When MgSeO4 (Cmcm) is calculated with hybrid DFT (HSE06), the theoretical band gap is 5.2 eV. When Cs3Ge (P1) is calculated with DFT (r2SCAN), the shear elastic modulus is 1 GPa and the tensile modulus is 2 GPa. Experiment gives Fe3Ge (Pm-3m) an ordered moment of 2.2 μB (for Fe, by magnetisation measurements) and a net moment of 1.65 μB/atom (by magnetisation measurements). When L12 Fe3Ge is calculated with DFT (r2SCAN), the largest local moment is 2.73 Bohr magnetons, the saturation magnetisation μ_0M_s is 1.85 T, the magnitude of the spin polarisation P at the Fermi energy is 19 % and the ferromagnetic stabilization energy relative to the lowest competing magnetic order is 156 meV per magnetic atom. We ran DFT-PBEsol on Hf2TiTc (Fm-3m) (remark: the magnetic order is undecided) and found that its net magnetization is 0.0 μB per atom. We ran r²SCAN0 on Tm2ZrO5 (Cmcm) (remark: 4f levels left out) and found that its theoretical smallest direct gap is 7.04 eV. When CdZnInOF5 (P21/c) is calculated with hybrid DFT (HSE06), the theoretical smallest direct gap is 3.20 eV. When CsCu3Se3 (Pm-3n) is calculated with r²SCAN, for the best-conducting or the mean polarisation, the lowest plasmon energy (best-conducting or mean polarization) is 1.95 eV. When Mg6Cd2SeS7 (I4/mmm) is calculated with DFT (r2SCAN), the highest principal lattice thermal conductivity (LTC) at 300 K from an r2SCAN phonon BTE calculation is 4.65 W/m-K. We ran DFT (r2SCAN) on VTc7 (P-6m2) and found that its largest local moment is 0.85 Bohr magnetons, its saturation magnetisation μ_0M_s is 0.11 T, its magnitude of the spin polarisation P at the Fermi energy is 7 % and its ferromagnetic stabilization energy relative to the lowest competing magnetic order is 16 meV per magnetic atom. When Mg6HfN2 (P-3m1) is calculated with DFT (r2SCAN), the theoretical band gap is 0.0 eV. When In6WO12 (R-3) is calculated with DFT (r2SCAN), the calculated density is 5.82 g cm⁻³ and the atomization energy per atom is 4.62 eV per atom. We ran r²SCAN+rVV10, from the optical spectrum on PrNdTe2 (P4/mmm) and found that its free-carrier plasma energy is 5.79 eV.